Simulation summary

1. CuPtBa in P-6m2: DFT-r2SCAN D(E) averaged from about 0.4 eV below to about 0.4 eV above EF 0.403 states/eV per atom
2. Bi2Mn2Ba in I4/mmm: HSE12 (remark: not the ground state) D(E) averaged from about 0.2 eV below to about 0.2 eV above EF 0.215 states/eV per atom, spin polarization near the Fermi level -26.75 %, maximum site-projected spin moment 4.581 μB; vs observed: ordered moment = 3.83 μB (for Mn, at 4 K, by neutron diffraction, on a single crystal)
3. Sn4Au3AgLa2 in P-4m2, neutral Sn vacancy defect (site 1 of 3), periodic cell with 30 atoms: DFT-HSE06 D(E) averaged from about 0.4 eV below to about 0.4 eV above EF 0.308 states/eV per atom
4. ZnZr2Si in Amm2: DFT-r2SCAN cell volume per atom 18.4 Å³ per atom
5. Pt2Sn2S5Se3 in Pm, neutral Sn vacancy defect (next to 5 S and 1 Se), periodic cell with 24 atoms: r²SCAN+D3(BJ) average outward displacement of the defect's nearest neighbors -0.070 Å, displacement d_max of the most displaced host atom 0.991 Å
6. Ga5FeRu4 in P4/mmm, (101) slab, 11.7 Å thick film: DFT-r2SCAN net magnetic moment μ 0.31 μ_B/atom
7. Bi6LaCa in P4/mmm, In-on-Bi substitution (next to 8 Bi and 4 Ca), substitution level 1/24: DFT (LDA) D(E) averaged from about 0.4 eV below to about 0.4 eV above EF 0.583 states/eV per atom
8. Zn7MgS4Se4 in P3m1: DFT-HSE06 computed largest spacing between adjacent energy levels near the Fermi level 2.675 eV, computed gap between the highest occupied and lowest unoccupied levels 2.675 eV
9. Ba3Zn2Sn2 in C2/m, Al substituting for Zn, 1 in 8: DFT-r2SCAN D(E) averaged from about 0.4 eV below to about 0.4 eV above EF 0.577 states/eV per atom
10. In2CuAgTeS3 in Cm: DFT-r2SCAN mean bond length at the S site for 4-fold coordination 2.473 Å, mean bond length at the Te site for 4-fold coordination 2.731 Å
11. Ti4BaO6 in P4/mmm, neutral O vacancy defect (4-fold site), periodic cell with 33 atoms: DFT-r2SCAN D(E) averaged from about 0.4 eV below to about 0.4 eV above EF 0.516 states/eV per atom
12. CrZrCN in R3m, (11-20) surface, 6.3 Å film: DFT (LDA) (remark: not the ground state) D(E) averaged from about 0.2 eV below to about 0.2 eV above EF 0.601 states/eV per atom, spin polarization near the Fermi level -7.40 %, maximum site-projected spin moment 1.524 μB
13. Ga2Ni2Sr in Fddd, (001) slab, 9.4 Å thick film: DFT-r2SCAN E_surf 1.46 J/m²
14. NiCo2Ru in P-6m2, (11-20) slab, 7.7 Å thick film: DFT-HSE06 (remark: doubtful: the run may have ended in a false, metastable or unconverged electronic or spin state) maximum site-projected spin moment 2.172 μB
15. MoNbAs4 in P2/m: DFT (LDA) computed band gap 0.00 eV
16. SrY2F8 in C2, (001) surface, 10.3 Å film: DFT-PBEsol ionization energy 8.16 eV